Simulation summary

- TiO2 (anatase): B3LYP theoretical band gap 3.8 eV [lab value: band gap 3.2 eV (anatase)]
- NiCuSe2 in P3m1, trigonal: LDA theoretical band gap 0.0 eV
- NbWMo2Ge8 in Pmmm: PBEsol theoretical band gap 0.0 eV
- TlCo3N in Pm-3m, cubic, spin-restricted: r2SCAN theoretical band gap 0.0 eV
- SnS2 in Fd-3m: r²SCAN+rVV10 theoretical band gap 1.4 eV [lab value: SnS2 (P-3m1): band gap 2.2 eV (298 K, direct)]
- MoWS2Se2 in Pm, monoclinic, -3% isotropic strain within the (001) plane: r²SCAN+D3(BJ) theoretical band gap 1.1 eV [lab value: MoWS2Se2 (alloy, P63/mmc): optical gap 1.74 eV (nanostructure, UV-Vis absorbance)]
- TiZrO4 in Cmmm, orthorhombic, +3% [001] uniaxial strain: GW (G0W0 from LDA) theoretical band gap 3.7 eV [lab value: unstrained TiZrO4 (alloy, Pbcn): band gap 3.65 eV (diffuse reflectance at room temperature)]
- Sn5CdS6 in Cmm2, orthorhombic: r2SCAN theoretical band gap 0.4 eV
- MgNaAs in P4/nmm, tetragonal, pressure: 0.5 GPa: WC theoretical band gap 1.1 eV
- GaAl2P3 in Imm2: HSE06@PBE theoretical band gap 2.3 eV
- CdSn3O4 in C2/m, monoclinic: HSE06@PBE theoretical band gap 1.7 eV
- Ti2TaBa3O9 in P4/mmm, tetragonal, +1% isotropic strain within the (001) plane: PBEsol theoretical band gap 0.0 eV
- GeSi7 in Amm2, orthorhombic: r2SCAN theoretical band gap 0.7 eV
- TlInS2-III in P63/mmc, -1% biaxial strain in the (11-20) plane: PW91 (remark: doubtful: the gap is so narrow that the bands may be crossed or inverted) theoretical band gap 0.1 eV [lab value: unstrained TlInS2 (C2/c): band gap 2.2 eV (indirect)]
- TiHfSi2 in P2_1/m, monoclinic, (001) biaxial strain, ε∥ = +1.6%, ε⊥ = 0: LDA theoretical band gap 0.0 eV
- HfSi in Cmmm, orthorhombic, relaxed from orthorhombic Amm2: PBE theoretical band gap 0.0 eV
- TiCaO3 in P4mm, tetragonal: PBEsol theoretical band gap 2.2 eV [lab value: TiCaO3 (Pnma): band gap 3.4 eV]
- SnZrS2Se2 in C2, monoclinic: optB88-vdW theoretical band gap 0.9 eV
- ZnSnSeTe in P3m1, trigonal: WC theoretical band gap 0.2 eV
- α-alane (AlH3), pressure: 3 GPa: GW (G0W0 from PBE) theoretical band gap 4.7 eV [lab value: AlH3 (R-3c) at ambient pressure: optical gap 3.72 eV (powder, UV-vis diffuse reflectance absorption edge)]
- ferroelectric NbLiO3: HSE06@PBE theoretical band gap 5.5 eV [lab value: band gap 4.0 eV (approximate value)]
- RuTiO3 in R-3, rhombohedral: r²SCANh theoretical band gap 1.3 eV
- YIn2ScN4 in P3m1, trigonal: HSE06 theoretical band gap 1.8 eV
- Ga3B3N4P2 in P3m1, trigonal: rev-vdW-DF2 theoretical band gap 0.0 eV